Simulation summary

Crystal	Space group	System	measured	Functional	Remark	Result
monoclinic ordered Ga0.8Al0.2P	Cm	+2% biaxial strain in the (001) plane, other dimensions held	-	HSE06@PBE	-	calculated electronic band gap 2.15 eV
B1 HfN	-	+1.2% biaxial strain in the (001) plane	-	optB88-vdW	-	DOS near EF (about ±0.2 eV) 0.306 states/eV per atom; average band velocity magnitude at EF 10.84 10⁵ m/s; energy relative to the unstrained structure 6.658 meV/atom; mean biaxial stress (tension positive) 7.436 GPa
tetragonal CN2Nb4	I4/mmm	+1.5% biaxial strain in the (001) plane	-	r2SCAN	-	atomic volume 12.4 Å³/atom
bcc Ni	-	-	Ni (Im-3m): a = 2.82 Å (film, 3.5 nm, grazing-angle XRD); Ni (fcc, Fm-3m): density = 8.9 g/cm³ (298 K)	PBE	-	mass density 8.892 g/cm^3; mean nearest-neighbour (NN) spacing 2.424 Å; unit-cell edge length a 2.799 Å; shortest interatomic distance involving Ni 2.424 Å
hexagonal NTa	P6_3/mmc	-	-	PBE	-	DOS near EF (about ±0.2 eV) 0.260 states/eV per atom; average band velocity magnitude at EF 4.780 10⁵ m/s
monoclinic Ca2O6SnTe	C2/m	+1.5% biaxial strain in the (001) plane	-	PBE	-	atomic volume 14.0 Å³/atom
anti-Ruddlesden-Popper Ca4Sb2O	I4/mmm	-	-	PBEsol	without LO-TO splitting	highest Γ-point phonon frequency 342 cm⁻¹
hexagonal ordered In0.5Ga0.5S	P-6m2	-	-	PET-OMat-S+D3(BJ) (machine-learned potential)	without LO-TO splitting	highest Γ-point phonon frequency 330 cm⁻¹
NaLaTi2O6	Fm-3m	on the lattice of NaLaHf2O6	-	PBE	-	calculated direct band gap 1.479 eV
NaGdTi2O6	I-42m	-	-	SevenNet-0 (machine-learned potential)	-	lowest optical-branch frequency at the BZ center (negative for an imaginary mode) -132.8 cm⁻¹
trigonal Ge2SbScTe5	P3m1	-	-	LDA	doubtful: it includes the strain energy of another functional's geometry	E_form -0.38 eV atom⁻¹
monoclinic ordered In0.25Ga0.75N	Cm	-3% biaxial strain in the (100) plane	-	PET-OMAD-S+D3(BJ) (machine-learned potential)	-	atomic volume 11.7 Å³/atom